Calculated properties

compound  space group  case  method  remark  result  measured
rhombohedral Sc₂SeTe₂  R3̄m, rhombohedral  -  LDA  -  atomic volume 25 Å³/atom  -
TiV2NbO8  Cmmm  -1.5% uniaxial strain along [100]  PBE  -  maximum first-shell bond length around oxygen 2.005 Å; average transverse strain 0.219 %  -
rutile SnO2  P42/mnm  +1.6% biaxial strain in the (001) plane  PBEsol  without LO-TO splitting  highest Γ-point phonon frequency 706 cm⁻¹  unstrained SnO2 (rutile, P42/mnm): highest zone-centre phonon 782 cm⁻¹ (single crystal, B2g, Raman active)
B1 ZrC  -  -  PBE  -  formation enthalpy -0.9 eV atom⁻¹  formation enthalpy -181.7 kJ/mol (B1, 298 K)
trigonal LaScO₃  P3m1, trigonal  -  r²SCAN  -  hole effective mass (harmonic mean over directions) 1.961 mₑ  -
orthorhombic Li₂AgSb  Cmcm, orthorhombic  (001)-plane biaxial strain: +2.4%  PET-MAD-S 1.6 (machine-learned potential)  -  E(ε) − E(0) 3.635 meV per atom; direction-averaged in-plane stress σ_ip (positive for tension) 1.112 GPa  -
trigonal TaNbN  P31m, trigonal  -  PBEsol  -  atomic volume 13 Å³/atom  -
rhombohedral Hf₂Mo₂C₃  R3m, rhombohedral  (112̄0)-plane biaxial strain: +3%  PBE  -  atomic volume 13 Å³/atom  -
AlBSb2  P-3m1  -  PBEsol  doubtful: it includes the strain energy of another functional's geometry  formation enthalpy 0.4 eV atom⁻¹  -
rhombohedral BAlAsBi  R3m, rhombohedral  -  PBEsol+D3  -  CBM effective mass 0.29 mₑ  -
TiO2(B)  C2/m  -2% uniaxial strain along [010]  PBE  -  lattice parameter a 12.40 Å; unit cell dimension b 3.685 Å; cell parameter along the c axis 6.662 Å; density 3.649 g cm⁻³; average nearest-neighbour interatomic distance 1.855 Å; minimum first-shell coordination distance d_min of Ti 1.777 Å  TiO2 (C2/m): a = 12.179, b = 3.741, c = 6.525 Å (powder, diffraction, on the paper's own axes); unstrained TiO2 (TiO2(B), monoclinic, C2/m): density 3.73 g/cm³
orthorhombic ZrTaSiGe  Pmm2, orthorhombic  (010)-plane biaxial strain: +0.5%  PBEsol  -  lattice parameter a 3.743 Å; unit cell dimension b 7.604 Å; cell parameter along the c axis 4.797 Å; density 9.070 g cm⁻³; average nearest-neighbour interatomic distance 2.652 Å; minimum first-shell coordination distance d_min of Zr 2.708 Å  -
FeCoPt  Imm2  -  PBEsol  -  N(E) within ~0.2 eV of E_F 1.122 states/eV per atom; avg. Fermi velocity v_F 2.729 10⁵ m/s; DOS spin polarization near E_F -62.39 %; maximum site-projected spin moment 2.700 μB  -
orthorhombic tridymite (SiO2)  C2221  +1.6% uniaxial strain along [100]  PBE  doubtful  lowest zone-center optical phonon frequency (negative if imaginary) 24.74 cm⁻¹  -
monoclinic HfZrO₄  C2/m, monoclinic  C2/m configuration, 75% heteroatomic pairs  PBEsol  -  atomic volume 14 Å³/atom  -
tetragonal NaBiF₂Br₂  P4mm, tetragonal  (001)-plane biaxial strain: +2%  SevenNet-l3i5 (machine-learned potential)  -  lowest zone-center optical phonon frequency (negative if imaginary) -44.04 cm⁻¹  -
cubic PdCuAuAl  F4̄3m, cubic  P = 5 GPa  PBE  -  N(E) within ~0.2 eV of E_F 0.317 states/eV per atom; avg. Fermi velocity v_F 11.08 10⁵ m/s  -
hexagonal Li₆CSe  P6̄m2, hexagonal  P = 3 GPa  PBEsol  -  atomic volume 12 Å³/atom  -
trigonal Cd₂SeTe  P3m1, trigonal  -  r²SCAN  -  theoretical minimum direct energy gap 0.673 eV  -
monoclinic ZrPtS₄  C2/m, monoclinic  -  PET-OMAD-S+D3(BJ) (machine-learned potential)  -  formation enthalpy -1.0 eV atom⁻¹  -
Ba2YInSe5  Cmc21  -  HSE06@PBE  -  theoretical bandgap energy 2.0 eV  band gap 2.31 eV (powder, diffuse reflectance)
monoclinic TaNbAl₆  C2/m, monoclinic  P = 4 GPa  rSCAN  -  N(E) within ~0.2 eV of E_F 0.113 states/eV per atom  -
tetragonal Hf₂Zr₃O₁₀  I4/mmm, tetragonal  -  MACE-MPA-0 (machine-learned potential)  without LO-TO splitting  highest Γ-point phonon frequency 690 cm⁻¹  -
orthorhombic Gd₅Cu₂In₃  Cmcm, orthorhombic  -  PBE+U  -  formation enthalpy -0.3 eV atom⁻¹  -